(10$\bar{1}$0) Y$_3$AuAl$_3$Si$_2$ surface (P$\bar{6}$2m, #189), 12.0 Å thick film; HSE; calculated band gap 0.0 eV
SrCa$_3$Pd$_4$P$_4$ (Pmm2, #25); HISS; calculated band gap 0.0 eV
(001) YbNi$_4$As$_2$ surface (P4$_2$/mnm, #136), 9.2 Å thick film; HSE; calculated band gap 0.0 eV [measured: bulk YbNi4As2 (P42/mnm): band gap = 0 eV (a metal, no gap)]
Ta2NbRu2Cu (P4mm), (110) surface, 8.5 Å film; HSE; calculated band gap 0.0 eV
Pt2AuTe3(0001) surface (P-3m1), 5.1-Å-thick slab; optB88-vdW; calculated band gap 0.0 eV
(11$\bar{2}$0) CoAuIn$_3$ surface (P3m1, #156), 4.5 Å thick film; optB88-vdW; calculated band gap 0.0 eV
(100) K$_2$NaNbSe$_4$ surface (I$\bar{4}$2m, #121), 4.0 Å thick film; HSE; calculated band gap 2.8 eV
Ga4BP4Sb, (11-20) film, about 8 Å thick (on the ordered crystal's own axes), with N for the outermost P; HSE; calculated band gap 0.9 eV
Pt5Ni (P-62m), (10-10) surface, 12.2 Å film; HISS; calculated band gap 0.0 eV
(11$\bar{2}$0) CsRbHCl surface (R3m, #160), 4.5 Å thick film; HSE; calculated band gap 3.7 eV
(11$\bar{2}$0) Cu$_2$Sb$_3$ surface (R$\bar{3}$c, #167), 14.0 Å thick film; HISS; calculated band gap 0.0 eV
SrMgAg, (100)-oriented slab, ca. 8 Å thick, in the ordered crystal's own setting; GGA-PBEsol; calculated band gap 0.0 eV
Sc3AsSeS (Imm2); HSE03; calculated band gap 0.0 eV
(11$\bar{2}$0) CaZrNi$_2$Sb$_2$ surface (R3m, #160), 6.5 Å thick film; r²SCAN; calculated band gap 0.2 eV
(110) Cs$_2$InCrI$_6$ surface (Fm$\bar{3}$m, #225), 16.6 Å thick film; HSE (remark: not the ground state); calculated band gap 1.3 eV
GaAl$_4$P$_4$As (Cm, #8); r²SCAN; calculated band gap 1.8 eV